We ran r2SCAN+D3(BJ) on Hf$_{3}$Te$_{2}$ (I4/mmm) (+2.4% biaxial strain in the (001) plane) and found that its unit-cell edge length a is 3.767 angstrom, its c is 17.92 angstrom, its theoretical density is 10.33 g/cm3, its mean nearest-neighbour (NN) spacing is 2.962 angstrom, its shortest Te–X distance (X in the first shell) is 2.959 angstrom and its largest Te–ligand distance in the first coordination shell is 2.972 angstrom. In experiments on unstrained Hf3Te2 (I4/mmm), a = 3.684, c = 17.901 Å (cell quoted from ICSD entry 75936).

We ran r2SCAN meta-GGA on In$_{5}$GaP$_{4}$Sb$_{2}$ (Cm) and found that its unit-cell edge length a is 15.90 angstrom, its b lattice parameter is 4.255 angstrom, its c is 10.18 angstrom, its theoretical density is 5.069 g/cm3, its mean nearest-neighbour (NN) spacing is 2.546 angstrom and its cell angle beta (conventional cell) is 105.9 deg.